Computed values

crystal & symmetry & case & measured & functional & remark & result \\
\hline
Ba2 In1 S5 Sb1 & Cmc2$_{1}$ & - & - & MACE-MPA-0 (machine-learned potential) & - & ΔE$_{f}$ -1.22 eV/atom \\
Ba2BiTaO6 & I4/m & -1.2% uniaxial strain along [001] & - & PET-OMAD-S (machine-learned potential) & - & average volume per atom 15.5 Å³ per atom \\
La1 Te6 Y1 & Amm2 & +2.4% biaxial strain in (001), no Poisson relaxation & - & PBE+D3(BJ) & doubtful & N(E) within ~0.2 eV of E$_{F}$ 0.304 states/eV per atom; energy difference ΔE with respect to the unstrained lattice 15.30 meV per atom \\
Cd1 Hg1 Te4 Zn2 & R3m & (0001) biaxial strain, ε = +1.5% & - & PET-OMAD-S (machine-learned potential) & - & energy difference ΔE with respect to the unstrained lattice 3.332 meV per atom; ⟨σ$_{∥}$⟩ (tension positive) 1.112 GPa \\
Ba1 Mn1 Nb1 P2 & I$\bar{4}$m2 & - & - & SevenNet-0 (machine-learned potential) & - & G$_{VRH}$ 27.35 GPa; VRH-averaged elastic modulus E 72.35 GPa; c$_{11}$ 92.64 GPa; c$_{12}$ 49.69 GPa; c$_{13}$ 55.31 GPa; c$_{33}$ 111.3 GPa \\
Al1 As4 B3 & Imm2 & - & - & vdW-DF-cx & doubtful & N(E) within ~0.2 eV of E$_{F}$ 0.059 states/eV per atom \\
AgInSe2 & P3m1 & - & - & PET-OMat-S (machine-learned potential) & - & frequency of the lowest Γ-point optical mode (negative values denote imaginary frequencies) 32.44 1/cm \\
ordered W$_{0.5}$Mo$_{0.5}$N & Imm2 & under uniaxial strain of -2% in the [100] direction & - & PET-OMAD-S (machine-learned potential) & - & average volume per atom 9.9 Å³ per atom \\
chromium nitride (CrN) & P$\bar{6}$m2 & - & CrN (Fm-3m): highest zone-centre phonon = 403 cm⁻¹ (film, 300 K, far-infrared ellipsometry) & PBE & without LO-TO splitting & highest phonon wavenumber at q = 0 (without LO–TO splitting) 574 1/cm \\
W4S7Se & P3m1 & -2% uniaxial strain along [11-20] & - & optB88-vdW & doubtful & m$_{e}$* 0.59 m_e \\
rhenium ditelluride (ReTe$_{2}$) & - & two-dimensional crystal & - & PBEsol & - & work function φ 3.13 eV \\
Cu & Fm-3m & - & shear modulus = 46 GPa (99.90% pure), Young's modulus = 130 GPa (fcc), C11 = 168.4 GPa (fcc), C12 = 121 GPa (fcc, single crystal, 298 K), C44 = 75.7 GPa (fcc) & GFN1-xTB (tight binding) & - & G$_{VRH}$ 19.02 GPa; VRH-averaged elastic modulus E 52.45 GPa; c$_{11}$ 87.65 GPa; c$_{12}$ 64.14 GPa; c$_{44}$ 26.27 GPa \\
Al1 As1 In2 P2 & Imm2 & at the lattice parameters of In$_{2}$GaP$_{2}$As & - & LDA & - & mean nearest-neighbour distance 2.421 Å; mean bond length between the Al site and its 4 nearest neighbours 2.398 Å \\
O6 Sb1 Sr2 Ta1 & P4/mmm & at 8 GPa & - & PET-MAD-S 1.6 (machine-learned potential) & - & average volume per atom 13.4 Å³ per atom \\
ordered In$_{0.5}$Ga$_{0.5}$Sb & P3m1 & - & - & LDA & - & ΔE$_{f}$ -0.10 eV/atom \\
WMoO6 & Imma & - & - & r2SCAN & - & average volume per atom 14.1 Å³ per atom \\
ordered CdSe$_{0.4}$Te$_{0.6}$ & R3m & shear strain of +1.12% between the [1$\bar{1}$00] and [11$\bar{2}$0] directions & - & PBE & - & energy difference ΔE with respect to the unstrained lattice 0.203 meV per atom; tangential stress 0.177 GPa \\
C3 Hf2 Ta1 & P$\bar{3}$m1 & - & - & PBEsol & - & ΔE$_{f}$ -0.95 eV/atom \\
cubic copper(I) nitride & - & under uniaxial strain of -3.6% in the [001] direction & - & PBEsol+U & - & energy difference ΔE with respect to the unstrained lattice 13.25 meV per atom \\
Al1 N5 Sc2 Y2 & C2/m & - & - & PBE & - & m$_{e}$* 0.27 m_e \\
C4 Cr5 Sc2 & Pbam & - & - & PBE & - & unit-cell parameter a 8.276 Å; cell parameter along the b axis 8.906 Å; c 2.957 Å \\
Ag5 Al5 Cu2 & P3m1 & shear strain of +4.5% between the [1$\bar{1}$00] and [11$\bar{2}$0] directions & - & rev-vdW-DF2 & - & mean nearest-neighbour distance 2.715 Å; d$_{min}$(Cu–first shell) 2.534 Å; longest Cu bond length in the first coordination shell 2.917 Å \\
B2 nickel monoaluminide & Pm$\bar{3}$m & (111) biaxial strain, ε = -1.6% & - & PBE & - & N(E) within ~0.2 eV of E$_{F}$ 0.406 states/eV per atom; mean carrier speed at the Fermi energy 7.367 10⁵ m/s; energy difference ΔE with respect to the unstrained lattice 7.051 meV per atom; ⟨σ$_{∥}$⟩ (tension positive) -6.003 GPa \\
cubic diamond (carbon) & - & under uniaxial strain of -0.5% in the [110] direction & unstrained C (diamond, Fd-3m): band gap = 5.48 eV (CVD) & PBE0@PBE & - & theoretical energy band gap 5.88 eV \\
CaFe2P2 & I4/mmm & on the lattice of BaFe2P2 & - & r2SCAN & - & N(E) within ~0.2 eV of E$_{F}$ 0.545 states/eV per atom \\
Pt2 Si3 & P6$_{3}$/mmc & (0001) biaxial strain, ε = -1.5% & Pt2 Si3 (P63/mmc): a = 3.841, c = 11.924 Å (film, X-ray diffraction) & PBE & - & unit-cell parameter a 3.882 Å; c 12.21 Å; mass per unit volume 9.884 g/cc; mean nearest-neighbour distance 2.460 Å; d$_{min}$(Pt–first shell) 2.418 Å; longest Pt bond length in the first coordination shell 2.743 Å \\
Au4 Cr1 & I4/m & (101)-layered antiferromagnetic order & - & PBEsol & doubtful: it includes the strain energy of another functional's geometry & ΔE vs. ferromagnetic start -10.99 meV per Cr atom \\
Cu3 S4 Zn1 & P3m1 & - & - & r2SCAN & - & N(E) within ~0.2 eV of E$_{F}$ 0.645 states/eV per atom \\
Al1 Au1 & R$\bar{3}$m & - & - & PBE & - & frequency of the lowest Γ-point optical mode (negative values denote imaginary frequencies) 141.8 1/cm \\
Al2 N1 P1 & P3m1 & (0001) biaxial strain, ε = -2% & - & PBEsol+D3(BJ) & - & frequency of the lowest Γ-point optical mode (negative values denote imaginary frequencies) 136.2 1/cm \\
MoSe2 & - & sheet, on the lattice of MoS2 & - & MS2 & - & ionization potential 5.27 eV \\
1T-tin diselenide & P$\bar{3}$m1 & - & - & optB88-vdW & - & frequency of the lowest Γ-point optical mode (negative values denote imaginary frequencies) 117.3 1/cm \\